First-principles data

Crystal  Symmetry  Method  Enthalpy of formation [eV/atom]  experimental value
LiNb2B6  P6/mmm  DFT (r2SCAN)  -0.65  -
BaW2Te5  P-1  DFT (r2SCAN)  -0.54  -
Sr4Ca4Ti3Ge5O24  I41/a  DFT (r2SCAN)  -2.86  -
LuSc3O6  I212121  DFT (r2SCAN)  -3.85  -
LiMnAs  P4/nmm  r2SCAN+rVV10  -0.70  -
NiSbO(PO4)  P212121  r2SCAN+U+rVV10  -1.82  -
MnTcF6  P2/c  DFT (r2SCAN)  -2.64  -
molybdenum monoboride (MoB)  P-6m2  DFT (r2SCAN)  0.09  MoB (I41/amd): formation enthalpy = -104 kJ/mol (at 298 K)
FeScGaAlN4  I4/mmm  DFT (r2SCAN)  -0.82  -
Li5BiO  Pnma  r2SCAN+rVV10  -1.19  -
MgMn2Pd3  P2/m  DFT (r2SCAN)  -0.58  -
FePdF6  C2/c  r2SCAN+U  -2.04  -